[GW (G0W0@r2SCAN)] CsLiS (space group P2_13, No. 198), start: r²SCAN: calculated electronic band gap = 4.94 eV
[HSE06] yttrium triiodide (YI3) (space group R-3, No. 148): calculated E_g (direct) = 3.99 eV
[r2SCAN] RaTiO3 (space group Cmc21): ΔE_f = -3.25 eV per atom
[HSE06] Th3ON2Te3 (space group P-4m2): calculated electronic band gap = 0.33 eV
[Boltzmann equation in r2SCAN+rVV10] RbBe2CN3 (space group Cmcm, No. 63), temperature: 300: κ_l,avg (300 K, phonon BTE, r2SCAN) = 18.07 W m-1 K-1
[HSE06] Sm30O44(O2) (space group Cm, No. 8) (remark: 4f levels left out): calculated E_g (direct) = 5.24 eV
[r2SCAN+rVV10] Tl2TeSe4 (space group C2/m, No. 12): relative mass taken up as O2 in the first step = 3.8 %
[HSE06+D3] Mo2(OH)Cl5 (space group Pm, No. 6): ΔE_f = -1.14 eV per atom
[r2SCAN] Gd4O4Se3 (space group Amm2, No. 38): cell volume per atom = 18.7 Å³ per atom
[an optimally tuned hybrid (PBE-based)] Li11BiO8 (space group C2/m, No. 12): tuned percentage of short-range HF exchange = 34.9 %, Wannier spread Ω of the orbital used for tuning = 1.05 Å²
[r2SCAN] NiMnO3 (space group R3c, No. 161): theoretical density = 5.81 g/cm³, E_compound − E_competing phases = 67 meV per atom, cohesive energy = 4.96 eV per atom
[r2SCANh] Cu3SbSe3 (space group R-3, No. 148): calculated electronic band gap = 1.27 eV [experiment: Cu3SbSe3 (Pnma): band gap = 0.95 eV (powder, 295 K, optical absorption edge)]
[r2SCAN+rVV10] La3NbSb5 (space group P6_3/mcm, No. 193): magnetic moment = 0.00 μB/atom
[HSE06] ZnZr2N2Cl4 (space group Pmm2, No. 25): calculated E_g (direct) = 3.09 eV
[r2SCAN+U] LiMn(CO3)2 (space group P2/c, No. 13): ΔE_f = -1.82 eV per atom
[r2SCAN] SrRu2Si2 (space group I4/mmm, No. 139), spin-unpolarized: ΔE_f = -0.74 eV per atom